HfZr3O8 in I-42m, under biaxial strain of +0.75% in the (100) plane
functional: r2SCAN
lowest photon energy hν with α ≥ 10 μm⁻¹: 5.037 eV
optical reflectance for 589 nm light: 15.17 %
refractive index at 589 nm: 2.276
imaginary refractive index (589 nm): 0.000
refractive index at 193 nm: 2.975
imaginary refractive index (193 nm): 1.006

SnTiF6 in Fm-3m
functional: r2SCAN
lowest photon energy hν with α ≥ 10 μm⁻¹: 4.470 eV
optical reflectance for 589 nm light: 6.992 %
refractive index at 589 nm: 1.719
imaginary refractive index (589 nm): 0.000
refractive index at 193 nm: 1.165
imaginary refractive index (193 nm): 1.665

alpha-CO, [001] axis strained uniaxially by -3.6%
functional: GAM
lowest photon energy hν with α ≥ 10 μm⁻¹: 6.022 eV
optical reflectance for 589 nm light: 2.973 %
refractive index at 589 nm: 1.417
imaginary refractive index (589 nm): 0.000
refractive index at 193 nm: 1.615
imaginary refractive index (193 nm): 0.450
experimental value: CO (P213): refractive index = 1.3 (film, at 632.8 nm, 20 K, laser interferometry)

AlHf2NbO8 in I-4m2, -2.4% biaxial strain parallel to (001), zero out-of-plane strain
functional: HSE06
lowest photon energy hν with α ≥ 10 μm⁻¹: 5.696 eV
optical reflectance for 589 nm light: 11.07 %
refractive index at 589 nm: 1.997
imaginary refractive index (589 nm): 0.000
refractive index at 193 nm: 2.487
imaginary refractive index (193 nm): 0.381

orthorhombic BaCu2Se2, under biaxial strain of -1.5% in the (001) plane
functional: evGW@r2SCAN
lowest photon energy hν with α ≥ 10 μm⁻¹: 2.274 eV
optical reflectance for 589 nm light: 29.80 %
refractive index at 589 nm: 3.358
imaginary refractive index (589 nm): 0.378
refractive index at 193 nm: 2.366
imaginary refractive index (193 nm): 1.598

chalcopyrite CuBSe2 in I-42d, under biaxial strain of -0.5% in the (100) plane
functional: r2SCAN
lowest photon energy hν with α ≥ 10 μm⁻¹: 2.737 eV
optical reflectance for 589 nm light: 29.70 %
refractive index at 589 nm: 3.396
imaginary refractive index (589 nm): 0.002
refractive index at 193 nm: 2.722
imaginary refractive index (193 nm): 1.709

CuSiBiS in R3m
functional: LAK
lowest photon energy hν with α ≥ 10 μm⁻¹: 1.653 eV
optical reflectance for 589 nm light: 36.30 %
refractive index at 589 nm: 3.718
imaginary refractive index (589 nm): 1.043
refractive index at 193 nm: 1.821
imaginary refractive index (193 nm): 2.035

PbTe in P6_3/mmc, [0001] axis strained uniaxially by +1%
functional: HSE06
lowest photon energy hν with α ≥ 10 μm⁻¹: 1.940 eV
optical reflectance for 589 nm light: 52.90 %
refractive index at 589 nm: 6.113
imaginary refractive index (589 nm): 1.146
refractive index at 193 nm: 0.817
imaginary refractive index (193 nm): 2.178
experimental value: unstrained PbTe (Fm-3m): refractive index = 5.5 (infrared)

BiAlBr6 in R-3
functional: PBEsol
lowest photon energy hν with α ≥ 10 μm⁻¹: 2.658 eV
optical reflectance for 589 nm light: 24.58 %
refractive index at 589 nm: 2.967
imaginary refractive index (589 nm): 0.000
refractive index at 193 nm: 1.776

AgAlGeS4 in C2
functional: r2SCAN
lowest photon energy hν with α ≥ 10 μm⁻¹: 3.119 eV
optical reflectance for 589 nm light: 21.97 %
refractive index at 589 nm: 2.761
imaginary refractive index (589 nm): 0.087
refractive index at 193 nm: 2.413
imaginary refractive index (193 nm): 1.413

scrutinyite-type SnO2, under biaxial strain of -1.5% in the (100) plane
functional: DSH
lowest photon energy hν with α ≥ 10 μm⁻¹: 5.722 eV
optical reflectance for 589 nm light: 9.121 %
refractive index at 589 nm: 1.865
imaginary refractive index (589 nm): 0.000
refractive index at 193 nm: 2.116
imaginary refractive index (193 nm): 0.260
experimental value: unstrained SnO2 (cassiterite, P42/mnm): refractive index = 1.9968 (at 589 nm)

HfZrTi2O8 in P-42m
functional: DSH
lowest photon energy hν with α ≥ 10 μm⁻¹: 4.894 eV
optical reflectance for 589 nm light: 15.33 %
refractive index at 589 nm: 2.287
imaginary refractive index (589 nm): 0.000
refractive index at 193 nm: 2.839
imaginary refractive index (193 nm): 1.083

PbS in Cmcm
functional: RS-DDH
lowest photon energy hν with α ≥ 10 μm⁻¹: 2.119 eV
optical reflectance for 589 nm light: 40.83 %
refractive index at 589 nm: 4.495
refractive index at 193 nm: 1.213
imaginary refractive index (193 nm): 2.003
experimental value: PbS (Fm-3m): refractive index = 4.19 (at 6000 nm)

Li2CuPS4 in I-42m
functional: r2SCAN
lowest photon energy hν with α ≥ 10 μm⁻¹: 2.485 eV
optical reflectance for 589 nm light: 22.04 %
refractive index at 589 nm: 2.770
imaginary refractive index (589 nm): 0.004
refractive index at 193 nm: 2.344
imaginary refractive index (193 nm): 1.094

ZnTiO3 in Pnma
functional: evGW@r2SCAN
lowest photon energy hν with α ≥ 10 μm⁻¹: 4.810 eV
optical reflectance for 589 nm light: 15.77 %
refractive index at 589 nm: 2.318
imaginary refractive index (589 nm): 0.000
refractive index at 193 nm: 2.290
imaginary refractive index (193 nm): 1.707

4H-SnS2 in P6_3mc
functional: LDA
lowest photon energy hν with α ≥ 10 μm⁻¹: 2.054 eV
optical reflectance for 589 nm light: 34.13 %
refractive index at 589 nm: 3.730
imaginary refractive index (589 nm): 0.527
refractive index at 193 nm: 2.053
imaginary refractive index (193 nm): 2.738
experimental value: SnS2 (P-3m1): refractive index = 2.85 (at 589 nm, middle principal value)